formula; space group; case; functional; remark; result; lab value
monoclinic SbSc3Se2; C2/c, No. 15; (010) slab, 5.9 Å thick; DFT (r2SCAN); -; "average nearest-neighbor distance ⟨dNN⟩ 2.710 Å; extent of the slab's atomic coordinates along the surface normal 4.504 Å; shortest interatomic distance d_min 2.606 Å"; -
tetragonal Al2CoCrPt2Ti2; P-4m2, No. 115; Mn(Pt) (site 1 of 2), 1 out of 8; DFT (r2SCAN); -; "N(E) within ~0.4 eV of EF 0.469 states/eV per atom; spin polarization near the Fermi level 32.92 %; net spin magnetic moment per cell 6.999 μB; highest spin moment of any atom 2.950 μB"; -
orthorhombic EuI2; Pnma, No. 62; (001) slab, 8.2 Å thick; DFT (r2SCAN); -; magnetic moment per atom 2.33 μB/atom; -
Mg2Zn3S4Se; Cm; (010) surface, 5.9 Å film; r2SCAN+D3(BJ)-ATM+SOC; doubtful: it includes the strain energy of another functional's geometry; γ_surf 0.69 J m⁻²; -
tetragonal AlAs5In4; I-4, No. 82; -; hybrid DFT (HSE06); -; calculated energy gap 0.85 eV; -
WC-type NNb; -; Ni(Nb), 1 out of 18; hybrid DFT (HSE06); -; N(E) within ~0.4 eV of EF 0.096 states/eV per atom; -
orthorhombic Au2MnSn6; Immm, No. 71; (001) slab, 14.3 Å thick; optB88-vdW; doubtful: it includes the strain energy of another functional's geometry; γ_surf 0.59 J m⁻²; -
orthorhombic Al2CuGaIr2Ti3; Amm2, No. 38; (010) slab, 18.6 Å thick; HSE12s; doubtful: it includes the strain energy of another functional's geometry; γ_surf 2.58 J m⁻²; -
BaMgCuAs2; I-4m2; -; MACE-MPA-0 (machine-learned potential); -; compression modulus 40 GPa; -
hexagonal Cu3MgZn2; P6_3/mmc, No. 194; (10-10) slab, 7.2 Å thick; HSE03; -; N(E) within ~0.2 eV of EF 0.233 states/eV per atom; -
trigonal CHfNNb; P3m1, No. 156; V(C)[0] (next to 6 Nb), 32 atoms/cell; DFT (PBEsol); -; N(E) within ~0.4 eV of EF 0.363 states/eV per atom; -
tetragonal MgPt2Ta; P4/mmm, No. 123; (110) slab, 12.1 Å thick; MACE-MPA-0 (machine-learned potential); -; γ_surf 1.69 J m⁻²; -
monoclinic Ag8ScZn2; C2/m, No. 12; -; PET-OMAD-S (machine-learned potential); -; compression modulus 108 GPa; -
Ir4Co; -; (0001) film, about 11 Å thick ({111} on the underlying cubic axes); PBEsol+DMFT; -; "max. long-lived d moment (PM state) 0.647 μB; largest instantaneous d-electron local moment 1.579 μB; ratio of the quasiparticle effective mass to the band mass 1.304"; -
ilmenite-type CaO3Sn; -; Lu(Ca), 1 out of 8; WC; -; "calculated largest spacing between adjacent energy levels near the Fermi level 2.822 eV; calculated energy gap between occupied and unoccupied states 0.000 eV"; undoped CaO3Sn (R-3): band gap = 4.4 eV (powder, optical absorption)
rhombohedral BaPtSiSr; R3m, No. 160; -; DFT (PBEsol); -; mean atomic volume 33.6 Å^3/atom; -
Nb2O2F3; C2/c; -; hybrid DFT (HSE06); -; calculated energy gap 0.00 eV; -
rhombohedral In3Ir4O14Y; R-3m, No. 166; -; hybrid DFT (HSE06); doubtful; mixing energy relative to Y2Ir2O7 and In2Ir2O7 in the Fd-3m structure -44.16 meV/atom; -
orthorhombic O4SrY2; Cmcm, No. 63; -; DFT (r2SCAN); -; formation energy per atom -3.65 eV atom⁻¹; -
trigonal AgIn3IrPdY3; P3, No. 143; Mg(In), 1 out of 9; hybrid DFT (HSE06); -; substitutional energy 0.57 eV; -
monoclinic Cd2S3Zn; Cm, No. 8; -; HSE12; -; 50th-percentile optical transition energy 7.457 eV; -
cubic IrTaZn2; F-43m, No. 216; -; DFT (PBEsol); -; lowest optical-branch frequency at the BZ center (negative for an imaginary mode) 128.8 1/cm; -
tetragonal Al4NiSc2Si2; I4/mmm, No. 139; (101) slab, 7.8 Å thick; vdW-DF3-opt2; -; workfunction 4.39 eV; -
cubic Mo3NZn2; P4_132, No. 213; -; hybrid DFT (HSE06); -; calculated energy gap between occupied and unoccupied states 0.000 eV; -
Sc2S3; Fddd; (010) surface, 10.3 Å film; DFT (PBEsol); -; conduction band minimum below the vacuum level 4.55 eV; -
monoclinic Al2GaP2Sb; Cm, No. 8; (010) slab, 8.0 Å thick; r2SCAN-L; -; calculated minimum direct band gap 1.539 eV; -
tetragonal AlN4ScY2; I-4, No. 82; Ga(Al), 1 out of 4; DFT (r2SCAN); -; "calculated largest spacing between adjacent energy levels near the Fermi level 2.580 eV; calculated energy gap between occupied and unoccupied states 2.580 eV"; -
orthorhombic Al2As3Ga2P; Fmm2, No. 42; Si(As) (site 1 of 2), 1 out of 12; DFT (r2SCAN); -; "a 7.963 Å; length of lattice vector b 7.908 Å; unit cell dimension c 11.28 Å; average of the 4 shortest interatomic distances from the doping site 2.421 Å; atomic volume change ΔΩ/Ω0 0.039 %"; -
trigonal Al2InP2Sb; P3m1, No. 156; (11-20) slab, 6.1 Å thick; DFT (LDA); -; calculated energy gap 0.20 eV; -
cubic B6Co4O13; I-43m, No. 217; V(B)[0], 46-atom cell, chemical potentials of the pure elements; hybrid DFT (HSE06); "not the ground state; doubtful: it includes the strain energy of another functional's geometry"; E_form 11.07 eV; -
tetragonal Al2Ta3; P4/mbm, No. 127; (101) slab, 10.8 Å thick; hybrid DFT (HSE06); doubtful: it includes the strain energy of another functional's geometry; γ_surf 2.82 J m⁻²; -
tetragonal CsNbTe4Tl2; I-42m, No. 121; (100) slab, 20.5 Å thick; optB88-vdW; -; ionization potential 5.21 eV; -